AM05 predicts that TaLuN2O (space group Pmc21, No. 26) has a theoretical band gap of 1.31 eV.
PET-MAD-S 1.6 (machine-learned potential) gives SnSi3CGe3 (space group Pmm2, No. 25) an elastic Debye temperature of 431.3 K.
PBE0-1/3+SOC predicts that Pb2RaBaF8 (space group P4/mmm, No. 123) has a bulk modulus of 65 GPa.
DFT-LDA gives Ge2SnTe3S (space group Cm) a theoretical band gap of 0.00 eV.
r2SCAN meta-GGA predicts that A-type Y2O3 (space group P-3m1) has a volume of 13.5 Å³/atom. In the lab, Y2O3 (Ia-3) shows a volume of 14.89 Å³/atom (diffraction).
r2SCAN meta-GGA gives Bi2Sn2CaBa3 (space group Fmmm, No. 69) a mean distance from Ba to its 12 nearest neighbours of 3.716 Å.
HSE06 hybrid DFT predicts that PdAuZn (space group I4mm) (+2.25% biaxial strain in the (001) plane, other dimensions held) has a lowest optical phonon at the zone centre (negative if imaginary) of 88.94 cm⁻¹.
PET-MAD-S 1.6 (machine-learned potential) gives SrRh2As2 (space group P3221) a lowest optical phonon at the zone centre (negative if imaginary) of 73.36 cm⁻¹.
HSE06 hybrid DFT predicts that Ni2GeO4 (space group Fd-3m, No. 227) (-1% (001) biaxial strain) has a volume of 9.8 Å³/atom.
WC gives HfTi3CN3 (space group P4/mmm, No. 123) a density of states within about 0.2 eV of the Fermi level of 0.379 states/eV per atom.
r²SCAN+rVV10 gives Co3Ag2Ru3 (space group P3m1) (on the lattice of Co3Ag2Cu3) a net moment of 0.80 μB/atom.
HSE06 hybrid DFT gives Ni5Al (space group Cmmm) (remark: doubtful) a lowest optical phonon at the zone centre (negative if imaginary) of -286.6 cm⁻¹.
r2SCAN meta-GGA gives Ga3AlLa4 (space group Cm, No. 8) (-2% (001) biaxial strain) a volume of 27.8 Å³/atom.
TM gives Sr2Fe2OS2Br2 (space group I4/mmm) a theoretical band gap of 0.00 eV.
r2SCAN meta-GGA predicts that B3AlP3As (space group Amm2) has a volume of 14.4 Å³/atom.
DFT-LDA gives InIr2Zr (space group P4/mmm, No. 123) a volume of 16.4 Å³/atom.
GGA-PBEsol gives AgSbO2 (space group Pnma, No. 62) a mean electron mass of 0.93 m_e.
DD-r²SCANH predicts that LiCa2PSe (space group P4/mmm) (-4.5% biaxial strain in the (001) plane, other dimensions held) has a theoretical smallest direct gap of 2.599 eV.
MS1 predicts that TiW2Si2C5 (space group R3m, No. 160) (+3% strain along the [0001] axis, no transverse cell relaxation) has a theoretical band gap of 0.00 eV.
PBEsol+DMFT predicts that RuY2Ca (space group P4/mmm, No. 123) has a theoretical band gap of 0.00 eV.
optPBE-vdW gives Cu3AuPd2 (space group P4/mmm, No. 123) a volume of 14.3 Å³/atom.
MS-PBEl gives GaV2Ta (space group P4/mmm, No. 123) a volume of 14.8 Å³/atom.
MS1 gives V3B2 (space group P4/mbm, No. 127) a density of states within about 0.2 eV of the Fermi level of 0.324 states/eV per atom.
r²SCAN+D3(BJ) gives ScBrI2 (space group Cm, No. 8) (remark: doubtful) a mean electron mass of 2.84 m_e.
GGA-PBEsol gives InZnMg (space group F-43m, No. 216) an elastic Debye temperature of 273.4 K.
PET-OMat-S (machine-learned potential) predicts that AlMnGe (space group Pnma, No. 62) (keeping the MnAlSi lattice) (remark: without LO-TO splitting) has a top optical phonon of 478 cm-1.
HSE06 hybrid DFT gives Au2InSb (space group R-3m, No. 166) a lowest optical phonon at the zone centre (negative if imaginary) of 75.83 cm⁻¹.
PET-OMat-S (machine-learned potential) predicts that PbNiF6 (space group R-3, No. 148) (remark: without LO-TO splitting) has a top optical phonon of 513 cm-1.
AM05 gives NbTa2CN2 (space group Ama2, No. 40) (keeping the Ta2VCN2 lattice) a density of states within about 0.4 eV of the Fermi level of 0.240 states/eV per atom.
GGA-PBEsol predicts that ScKSe2 (space group R3m) has a lowest optical phonon at the zone centre (negative if imaginary) of 62.98 cm⁻¹, a mean electronic relative permittivity of 6.204, a long-wavelength refractive index (mean over directions) of 2.491 and a birefringence (extraordinary less ordinary index) of -0.542.
GGA-PBEsol predicts that monoclinic AgCNS ([010], [100] shear strain component = +1.5%) (remark: without LO-TO splitting) has a top optical phonon of 2141 cm-1. In the lab, unstrained AgCNS (C2/c) shows a highest zone-centre phonon of 2150 cm⁻¹ (powder, Raman).
HSE06 hybrid DFT predicts that BaIn2TeSe3 (space group C2) has a theoretical band gap of 2.58 eV.